compound	space group	experiment	theory	remark	result
BaNi2(PO4)2	R-3	-	PBE	-	calculated smallest direct gap 1.70 eV
K2CoI2Br2	P-4	-	r2SCAN+U	-	calculated smallest direct gap 3.05 eV
BeSiN2	Cm	-	HSE06	-	calculated smallest direct gap 5.30 eV
KH4F5	C2/m	-	HSE06	-	calculated smallest direct gap 9.44 eV
ordered BSe0.5S0.5	R3m	-	HSE06	-	calculated smallest direct gap 4.08 eV
Tl2HgSb2Te5	Cm	-	HSE06	-	calculated smallest direct gap 0.64 eV
Ba2CoPtO6	P-3m1	-	r2SCAN+U	-	calculated smallest direct gap 1.21 eV
CaCd2P2 (calcium cadmium phosphide)	P-3m1	band gap = 1.58 eV (powder, photoluminescence), density = 4.87 g/cm³ (CaAl2Si2 type, X-ray density, X-ray diffraction)	HSE06	-	calculated smallest direct gap 1.59 eV; crystallographic density Dx 4.83 g cm⁻³; energy above the convex hull of competing phases -104 meV/atom
BaCa(CO3)2	R3	BaCa(CO3)2 (barytocalcite, P21/m): density = 3.66 g/cm³	HSE06	-	calculated smallest direct gap 6.61 eV; crystallographic density Dx 3.48 g cm⁻³
Pb2(SO4)F2	C2/m	-	r2SCAN+rVV10	-	calculated smallest direct gap 4.79 eV
Na2CrMoS4	P2/m	-	HSE06	-	calculated smallest direct gap 1.87 eV
Tm2SeS2	P1	-	HSE06	4f levels left out	calculated smallest direct gap 3.37 eV